First-principles data

## NaGeSb (space group R3m, No. 160)
N12 results
atomic volume: 27.4 Å³ per atom

## MoRu7 (space group P-6m2, No. 187)
BEEF-vdW results
atomic volume: 14.1 Å³ per atom

## Ga5N3As2 (space group R3m, No. 160), under biaxial strain of +2% in the (10-10) plane
CHGNet 0.3.0 (machine-learned potential) results
atomic volume: 15.7 Å³ per atom

## 2H-tungsten diselenide (space group P6_3/mmc, No. 194)
HSE06+D3(BJ) results
calculated VBM–CBM gap: 1.49 eV
measured: band gap 1.2 eV (2H)

## TaW2Mo2C5 (space group P3m1, No. 156)
r2SCAN+SOC results
electronic density of states near the Fermi level (within about 0.2 eV): 0.263 states/eV per atom

## Mg2BeP2 (space group P3m1, No. 156)
WC results
remark: doubtful: it includes the strain energy of another functional's geometry
formation energy per atom: -0.51 eV/atom

## Mg4Au4GaSn3 (space group P-43m)
MACE-MPA-0 (machine-learned potential) results
formation energy per atom: -0.43 eV/atom

## Pd5Pt3Si4 (space group I-42m, No. 121)
r2SCAN results
formation energy per atom: -0.70 eV/atom

## Al5P4As (space group Imm2, No. 44), at 2 GPa
r2SCAN results
lattice constant a: 3.870 Å
b lattice parameter: 19.35 Å
cell parameter along the c axis: 5.470 Å
D_calc: 2.706 g/cm^3
mean NN distance: 2.360 Å
minimum first-shell distance around Al: 2.351 Å

## Li2MnSnSe4 (space group I-4, No. 82), under biaxial strain of +1.5% in the (001) plane
BLYP results
maximum spin magnetic moment on a single atom: 4.202 μ_B

## PtAg2Cu (space group Cmmm, No. 65), in the PtPd2Cu lattice
HISS results
calculated VBM–CBM gap: 0.00 eV

## BaMg2Sb2O8 (space group R-3, No. 148), in the BaMg2As2O8 lattice
DD-RSH-CAM+SOC results
calculated direct band gap: 5.925 eV

## CoNiB2 (space group Amm2, No. 38), at 8 GPa
HSE12s results
calculated VBM–CBM gap: 0.00 eV

## calcium magnesium oxide (space group P4/nmm, No. 129)
r2SCAN+rVV10 results
formation energy per atom: -2.89 eV/atom

## Sc6Ga2N (space group Fm-3m), +1% biaxial strain in the (001) plane, other dimensions held
PBEsol results
bulk resistivity at room temperature: 54.2 μΩ·cm

## Ba3Sc4O9 (space group R-3, No. 148)
MACE-MPA-0 (machine-learned potential) results
bulk modulus: 120 GPa

## WPt (space group Pmma, No. 51)
HSE06 results
transverse sound velocity vt of the polycrystalline aggregate: 2.871 km/s
Debye temperature from elastic constants: 385.3 K

## NbZnI4 (space group C2/m, No. 12)
HISS results
electronic density of states near the Fermi level (within about 0.2 eV): 0.274 states/eV per atom

## HfPd2Al (space group P4/mmm, No. 123)
HSE06 results
electronic density of states near the Fermi level (within about 0.4 eV): 0.476 states/eV per atom

## PtPdNi4 (space group F-43m, No. 216), in the MnPdNi4 lattice
HSE06 results
calculated VBM–CBM gap: 0.00 eV

## Tl2Ga2STe3 (space group P3m1, No. 156)
LDA results
calculated VBM–CBM gap: 0.00 eV

## Sc4Pt4Bi3Sb (space group P-43m, No. 215)
PET-OMAD-S (machine-learned potential) results
GH: 49.32 GPa
Hill-averaged Young's modulus: 128.2 GPa
ω_max(Γ) of the simulation cell: 232.6 cm-1
alloy formation enthalpy from the F-43m parent compounds ScPtSb and ScPtBi: 1.138 meV per atom
VRH Poisson's ratio: 0.300
polycrystalline longitudinal elastic wave velocity vl: 3.997 km/s

## vanadium dioxide (space group P6_3/mmc, No. 194)
rVV10 results
atomic volume: 10.6 Å³ per atom
measured: VO2 (P21/c): volume 9.79 Å³/atom (diffraction)

## GaAl5SbAs5 (space group P3m1, No. 156)
MS2 results
atomic volume: 24.0 Å³ per atom

## Ga3BAsSb2P (space group Pm, No. 6)
r2SCAN results
atomic volume: 22.2 Å³ per atom

## α-nitrogen (space group Pa-3, No. 205)
HSE06+D3 results
remark: without LO-TO splitting
top zone-centre optical mode: 2557 cm-1
measured: highest zone-centre phonon 2328 cm⁻¹ (Raman)

## CsGaTe2 (space group P4_2/m, No. 84)
r2SCAN results
bulk modulus: 6 GPa

## ScIn2YN4 (space group R3m)
MACE-MPA-0 (machine-learned potential) results
formation energy per atom: -0.75 eV/atom

## Sc2Te (space group P4/nmm, No. 129)
LDA results
remark: doubtful: it includes the strain energy of another functional's geometry
formation energy per atom: -0.74 eV/atom

## Zr3Te2S2Se2 (space group Cm, No. 8)
r2SCAN results
remark: doubtful: it includes the strain energy of another functional's geometry
formation energy per atom: -1.47 eV/atom

## Ni4AuAl3 (space group P4/mmm, No. 123)
TPSS results
remark: doubtful: it includes the strain energy of another functional's geometry
formation energy per atom: -0.50 eV/atom

## LuTaN2 (space group P6_3/mmc, No. 194)
rev-vdW-DF2 results
electronic density of states near the Fermi level (within about 0.2 eV): 0.020 states/eV per atom